Compound, Space group, Case, Method, Remark, Result, experiment
BeZnSi2SbP3, P1, -, GGA-PBEsol, -, K_0 84 GPa, -
1T-PtS2, #164, -, SCAN+rVV10, -, cell volume per atom 18.9 Å³ per atom, volume 18.26 Å³/atom (diffraction)
LaAcCs2Se4, #10, -, GGA-PBEsol, without LO-TO splitting, ω_max(Γ) 150 1/cm, -
VTi2Si2, #127, -, HSE, -, D(E) averaged from about 0.2 eV below to about 0.2 eV above E_F 0.349 states/eV per atom, -
Na2HgGeSSe3, Cm, -, TM, -, conduction-band effective mass 0.16 m0, -
GaAuTe2, #1, -, GGA-PBEsol, -, K_0 24 GPa, -
MgTaIr2, P4/mmm, -, GGA-PBEsol, without LO-TO splitting, ω_max(Γ) 309 1/cm, -
SnCa2Se2S, #44, +0.75% biaxial strain in the (001) plane, r²SCAN, without LO-TO splitting, ω_max(Γ) 212 1/cm, -